Computed values

Co2PtNi9 (P-3m1) by HSE06 → calculated bandgap 0.00 eV
fergusonite lanthanum niobate (C2/c) by TPSS → calculated bandgap 4.05 eV; vs measured: band gap = 4.35 eV (monoclinic fergusonite, powder, UV-vis diffuse reflectance)
MgCd2SSe2(010) surface (Imm2), thickness t = 12.6 Å by HSE12 → calculated bandgap 2.91 eV
lanthanum titanium trioxide(001) surface (C2/m), thickness t = 11.7 Å by HISS+SOC → calculated bandgap 0.17 eV; vs measured: bulk LaTiO3 (perovskite): band gap = 0.2 eV (Mott insulator)
Li2ReBr6 (P-31m), 2D slab, 2-layer by r2SCAN+rVV10 (remark: not the ground state) → calculated bandgap 1.70 eV
TlAsTe2(11-20) surface (R3m), thickness t = 10.4 Å by HSE03 → calculated bandgap 1.21 eV; vs measured: bulk TlAsTe2 (amorphous): optical gap = 0.62 eV (300 K)
LaCo2Zn5 (Immm) by HSE12s → calculated bandgap 0.00 eV
FeCo5Zn2(100) surface (I4/mmm), thickness t = 5.9 Å by HSE06 → calculated bandgap 0.00 eV
Ca5AuZn4 (P4/mmm) by HSE06 → calculated bandgap 0.00 eV
CrPd3Cu3(0001) surface (P63/m), thickness t = 6.6 Å by PBEsol+DMFT (remark: not the ground state) → calculated bandgap 0.00 eV
Ir2Co4Pt (Imm2) by OFR2 → calculated bandgap 0.00 eV
Be2HgZnTe4 (P3m1), (11-20) surface, 8.3 Å film by HISS → calculated bandgap 2.75 eV
YFePdSi2(100) surface (I-4m2), thickness t = 7.9 Å by HSE06 → calculated bandgap 0.00 eV
BeZn3Se4 (I-42m), (100) surface, 13.8 Å film by HSE06 → calculated bandgap 1.90 eV
cesium nonachlorodibismuthate (P321) by LDA → calculated bandgap 2.86 eV; vs measured: Cs3Bi2Cl9 (Pnma): optical gap = 3.02 eV (UV-vis absorption)
C14 Laves phase BaMg2(10-10) surface, thickness t = 11.3 Å by r²SCAN → calculated bandgap 0.00 eV